Simulation summary

According to GGA-PBEsol, InRuSn$_{4}$ in I4/mcm has a mean atomic volume of 23.1 A^3/atom.

At the vdW-DF2 level, NbO$_{2}$ in I4$_{1}$/amd shows a mean atomic volume of 12.8 A^3/atom. When NbO2 (I41/a) is measured, the volume is 11.59 Å³/atom (diffraction).